Simulation summary

* Se2Br (space group C2/m): r2SCAN+rVV10 mean atomic volume 27.8 Å³/atom
* Cu2HgSn2O4 (space group Pm): r2SCAN+rVV10 mean atomic volume 13.4 Å³/atom
* ScMgNi5 (space group P3m1): r2SCAN mean atomic volume 12.7 Å³/atom
* CaTh2Sc (space group P21/m): r2SCAN mean atomic volume 33.5 Å³/atom
* Sc2GaTiO5 (space group Cm): r2SCAN+U mean atomic volume 13.4 Å³/atom
* Cu2BeO3 (space group I-4m2): r2SCAN+U mean atomic volume 9.4 Å³/atom
* Ti4MoNi3 (space group Cmmm): r2SCAN mean atomic volume 13.9 Å³/atom
* ScPd2Bi (space group Fm-3m): r2SCAN+rVV10 mean atomic volume 18.6 Å³/atom
* WMnCo2 (space group P21/m): r2SCAN mean atomic volume 12.5 Å³/atom
* Sn14Si16Bi5 (space group P-3), spin polarisation off: r2SCAN mean atomic volume 28.8 Å³/atom
* ZnGa(CN2)N (space group P2221): r2SCAN+rVV10 mean atomic volume 12.2 Å³/atom
* V2AlAs3 (space group Cm): r2SCAN+rVV10 mean atomic volume 15.6 Å³/atom
* TaNb2O5 (space group Cm): r2SCAN mean atomic volume 11.9 Å³/atom
* LiAg2VO4 (space group I4/mmm): r2SCAN mean atomic volume 14.2 Å³/atom
* Ba3CaGeN4 (space group P21/c): r2SCAN mean atomic volume 19.3 Å³/atom
* LaMg3N3 (space group I4132): r2SCAN mean atomic volume 14.9 Å³/atom
* Sc2MoN4 (space group R3m): r2SCAN mean atomic volume 10.6 Å³/atom
* Sr3Nb2As4 (space group P21/m): r2SCAN mean atomic volume 26.7 Å³/atom
* Sc5C3As (space group Cmcm): r2SCAN mean atomic volume 15.5 Å³/atom
* Au2ScRuO6 (space group C2): r2SCAN mean atomic volume 12.4 Å³/atom
* ThPt3B2 (space group Cmmm), no spin: r2SCAN mean atomic volume 14.7 Å³/atom
* Rb5K4Pt2C4I5 (space group C2): r2SCAN+rVV10 mean atomic volume 37.0 Å³/atom
* ZrTaB2 (space group Pmc21), spin polarisation off: r2SCAN mean atomic volume 12.4 Å³/atom
* BaIrTe3 (space group P4/nmm): r2SCAN mean atomic volume 32.7 Å³/atom
* Ta2Se5 (space group P21/m), spin polarisation off: r2SCAN+rVV10 mean atomic volume 22.9 Å³/atom
* CuGa2Si2 (space group P-3m1): r2SCAN mean atomic volume 17.7 Å³/atom
* Sr2ZnGeS5 (space group Cmce): r2SCAN mean atomic volume 24.0 Å³/atom
* LiMnO2 (space group C2/c): r2SCAN+U mean atomic volume 9.2 Å³/atom [experiment: LiMnO2 (Pmmn): volume 9.17 Å³/atom (diffraction)]
* Y2NiSiO6 (space group P21/c): HSE06 mean atomic volume 10.3 Å³/atom
* U3N5 (space group Cmcm): r2SCAN mean atomic volume 16.9 Å³/atom
* SrLaFeWO6 (space group P21/m): r2SCAN+U mean atomic volume 13.0 Å³/atom
* Ag3(SeO4)F (space group P-43m): r2SCAN mean atomic volume 14.8 Å³/atom